Simulation summary

## monoclinic AlBiGa₂In₃P₅ [Cm]
PET-OMAD-S+D3(BJ) (machine-learned potential) results
volume: 23.7 Å^3/atom

## tetragonal Ga₄GeSb₂Te [I-42m]
HISS+SOC results
volume: 27.3 Å^3/atom

## Cs3Rb3H3BrCl2 [Cm]
r2SCAN results
volume: 35.7 Å^3/atom

## rhombohedral O₆SnTiZn₂ [R3]
r2SCAN results
volume: 10.9 Å^3/atom

## ε-tantalum nitride [P-62m], at 2 GPa
HSE06 results
volume: 11.2 Å^3/atom
measured: TaN (P-62m) at ambient pressure: volume = 11.34 Å³/atom (diffraction)

## monoclinic NiPt₄ [C2/m]
PBEsol results
volume: 14.3 Å^3/atom

## tetragonal Pt₂ScZn [I4/mmm]
r2SCAN+SOC results
volume: 15.6 Å^3/atom

## tetragonal BC₂Mg₂ [I4/mmm]
r2SCAN results
volume: 11.5 Å^3/atom

## tetragonal CuO₄Sr₂Zn [P4/mmm], -1% biaxial strain in the (001) plane
CHGNet 0.3.0 (machine-learned potential) results
volume: 15.8 Å^3/atom

## monoclinic Cl₃Cu [C2/m], -3.6% uniaxial strain along [001]
r2SCAN+D3(BJ) results
volume: 21.2 Å^3/atom

## TiRhCuGa [F-43m], +2.4% biaxial strain in the (111) plane
r2SCAN results
volume: 14.2 Å^3/atom

## cubic PTi₃ [Pm-3n]
HSE06 results
volume: 14.6 Å^3/atom

## trigonal MgPbSe₂ [P-3m1]
vdW-DF-cx results
volume: 25.3 Å^3/atom

## triclinic Sc₂Se₅Sn [P-1]
r2SCAN+D3(BJ) results
volume: 25.6 Å^3/atom

## InGa3N2As2 [R3m]
HSE06 results
volume: 17.9 Å^3/atom

## monoclinic HfN₂O₄Y₂Zr [C2]
MACE-MPA-0+D3(BJ) (machine-learned potential) results
volume: 13.2 Å^3/atom

## tetragonal As₃K [I4/mcm]
r2SCAN results
remark: doubtful: it relaxed to a cell whose proportions differ from the given one's by over 8%
volume: 34.2 Å^3/atom

## triclinic Al₂Ga₂S₇Sr [P-1]
PBEsol results
volume: 24.0 Å^3/atom

## orthorhombic As₂K₃Na₆P [Immm], -1.5% biaxial strain in the (010) plane
r2SCAN results
volume: 23.7 Å^3/atom

## tetragonal BaLa₃Zn₂ [P4mm]
PBEsol results
volume: 30.9 Å^3/atom

## chalcopyrite magnesium silicon phosphide, at 1.5 GPa
BEEF-vdW results
volume: 20.7 Å^3/atom
measured: MgSiP2 (I-42d) at ambient pressure: volume = 20.65 Å³/atom (diffraction)

## tetragonal InTi₂Zn [P4/mmm]
HSEsol results
volume: 16.6 Å^3/atom

## triclinic Br₃INb₂O₂ [P1]
rVV10 results
volume: 24.3 Å^3/atom

## FeB-type HfSi [Pnma]
PET-MAD-S 1.6 (machine-learned potential) results
volume: 16.9 Å^3/atom
measured: volume = 16.97 Å³/atom (diffraction)

## hexagonal AuC₂Hf₄Si [P-6m2]
PBEsol results
volume: 15.6 Å^3/atom

## tetragonal Pb₃SeSnTe₃ [P4/mmm]
PET-OMat-S (machine-learned potential) results
volume: 33.5 Å^3/atom

## Co3Ag2Cu3 [P3m1]
HSE06 results
volume: 13.7 Å^3/atom

## tetragonal CaCu₂ScTa [I-4m2]
HSE06 results
remark: doubtful: it relaxed to a cell whose proportions differ from the given one's by over 8%
volume: 20.8 Å^3/atom

## eta-Mn3N2 [I4/mmm], -1.6% uniaxial strain along [001]
r2SCAN+rVV10 results
volume: 10.3 Å^3/atom

## cubic Mg₂Y [Fd-3m]
PBEsol results
volume: 25.3 Å^3/atom
measured: Mg2Y (P63/mmc): volume = 25.47 Å³/atom (diffraction)

## orthorhombic CoCuTi₂ [Imm2]
PBEsol results
volume: 13.3 Å^3/atom

## Ti5MoCo4 [P4/mmm], +1.5% biaxial strain in the (110) plane
EAM (force field) results
volume: 15.0 Å^3/atom